(303̄1)-oriented In₃Rh₂Y₃ surface (P6̄2m, no. 189)
functional: r2SCAN meta-GGA
surface energy γ: 1.19 J/m2

sillimanite (Al₂O₅Si) (Pnma, no. 62)
functional: r2SCAN meta-GGA
cell volume per atom: 10.4 Å³/atom
expt.: volume 10.35 Å³/atom (diffraction)

InNbO₄ (C2/m, no. 12)
functional: r2SCAN meta-GGA
net magnetic moment μ: 0.00 μB/atom

NZr₄ (Pm3̄m, no. 221), non-spin-polarized
functional: r2SCAN meta-GGA
E_form: -0.79 eV/atom

Ge₂Pd₅Tb₂ (P4/mmm, no. 123)
functional: HSE06 hybrid DFT
remark: 4f levels left out
theoretical electronic band gap: 0.00 eV

C₃Hf₂Mo (P3̄m1, no. 164)
functional: r2SCAN meta-GGA
E_form: -0.72 eV/atom

Zr5BN4 (I4/m), (001) surface
functional: RPBE
remark: on (001), next to B and Zr
DFT-RPBE H₂ dissociation barrier starting from the gas-phase molecule: 0.33 eV
RPBE transition-state energy for H₂ dissociation: 0.33 eV
RPBE dissociative adsorption energy of H₂ (adjacent fragments): -0.03 eV

AgBO₄Zn₂ (P2₁/c, no. 14)
functional: HSE06 hybrid DFT
cell volume per atom: 14.1 Å³/atom

zeta-Fe2N-type CW₂
functional: r2SCAN meta-GGA
net magnetic moment μ: 0.00 μB/atom

S₃Sn₄Te (Pm, no. 6)
functional: r2SCAN+rVV10
net magnetic moment μ: 0.00 μB/atom

CaIrZn3 (Pnma)
functional: r2SCAN meta-GGA
density: 7.43 g/cc
energy relative to competing phases: 66 meV atom⁻¹
atomisation energy per atom: 3.05 eV/atom
D(EF): 0.38 per eV per atom

YIrO4 (P2/c), (11-1) surface, slab: large
functional: RPBE
DFT (RPBE) adsorption energy for H*: -1.35 eV
RPBE-calculated adsorption energy E_ads for CH₃: 0.07 eV
RPBE ΔΔE_ads (H − CH₃): -1.42 eV

FeMg₃O₄ (C2/m, no. 12)
functional: r2SCAN+U
largest local moment: 3.41 Bohr magnetons
saturation magnetisation μ_0M_s: 0.00 T
energy by which FM order is favored over the best competing order: -4 meV per magnetic atom

AlO₄V (P1̄, no. 2)
functional: r2SCAN+U
cell volume per atom: 11.8 Å³/atom

NaSr3Be3(BO3)3F4 (R3m)
functional: HSEsol
theoretical electronic band gap: 6.74 eV

As₇In₈Sb (F4̄3m, no. 216), Hᵢ defect
functional: r2SCAN+rVV10, against HSE06's band edges
E_f(H_i⁺, EF = E_VBM): 1.36 eV

HfNZr (Pmn2₁, no. 31), V_{N}× defect
functional: r2SCAN meta-GGA
ΔM_tot per vacancy: 0.00 Bohr magnetons

Hf₄N₄Zr (I4/m, no. 87)
functional: r2SCAN meta-GGA
bulk modulus K: 238 GPa

Ba₂GeP₂ (P2₁/c, no. 14)
functional: G₀W₀@r2SCAN
quasi-particle gap from single-shot GW: 1.08 eV

TaNi2Al5 (I4/mmm), (114) surface, no spin
functional: r2SCAN meta-GGA
surface energy γ: 1.55 J/m2

Mg₃N₄U (P2/c, no. 13), Hᵢ defect
functional: r2SCAN meta-GGA
H binding energy (one added atom): -0.47 eV
ΔV_rel(H_i): 4.3 Å³
H-induced change in net cell magnetic moment (one atom added): 1 Bohr magnetons

Er₂O₄Sr (Pnma, no. 62)
functional: a learned potential, on slabs that it relaxed and DFT didn't
mean surface energy γ of the equilibrium morphology (slabs relaxed by ML force field, not by DFT): 1.36 J/m2
area fraction of the dominant facet family in the Wulff shape (MLIP-relaxed slabs, no DFT relaxation): 33 %
Wulff shape flatness (MLIP-relaxed slabs, no DFT relaxation): 1.1
elongation of the Wulff construction from slabs optimized with a machine learning interatomic potential but not with DFT: 1.087
sphericity Ψ of the Wulff construction from slabs optimized with a machine-learned interatomic potential and not with DFT: 0.93

LiHf3N4 (Pm-3m)
functional: r2SCAN meta-GGA
net magnetic moment μ: 0.00 μB/atom

Gd3BiO3 (C2/m), (10-2) surface
functional: r2SCAN meta-GGA
Ead (intact N₂, r2SCAN): -0.91 eV

MnSb₂Sc₆ (P6̄2m, no. 189)
functional: r2SCAN meta-GGA
largest local moment: 3.45 Bohr magnetons
saturation magnetisation μ_0M_s: 0.07 T
magnitude of the spin polarisation of the Fermi-level density of states: 11 %
energy by which FM order is favored over the best competing order: 62 meV per magnetic atom

CsKS (P4/nmm, no. 129)
functional: TDDFT on the F centre (PBE0, in an embedded cluster)
TDDFT mean energy of the F-centre absorption band: 2.28 eV
lowest F-center absorption energy (TDDFT): 2.196 eV
energy splitting ΔE of the F center's optical absorption band in TDDFT: 0.13 eV

GeHo₃Si₄ (P6̄2c, no. 190)
functional: DFT (PBEsol)
remark: 4f moments left out
net magnetic moment μ: 0.00 μB/atom

(110)-oriented LuPb₂ surface (I4/mmm, no. 139)
functional: r2SCAN meta-GGA
Ead (intact NH₃, r2SCAN): -1.13 eV

Mo₄N₃ (Imm2, no. 44)
functional: r2SCAN meta-GGA
rigidity modulus: 186 GPa
Young's modulus E: 474 GPa

Ge₂HfNi₃ (C2/m, no. 12), non-spin-polarized
functional: r2SCAN meta-GGA
cell volume per atom: 13.7 Å³/atom

(101)-oriented Cu₄Ni₄Zn surface (I4/mmm, no. 139)
functional: r2SCAN meta-GGA
E_vac − EF: 4.61 eV

zincochromite (Cr₂O₄Zn), (100)-oriented surface
functional: RPBE
DFT (RPBE) adsorption energy for H*: -0.43 eV
DFT (RPBE) adsorption energy for O*: 0.49 eV
RPBE adsorption energy difference E_ads(H) − E_ads(O): -0.92 eV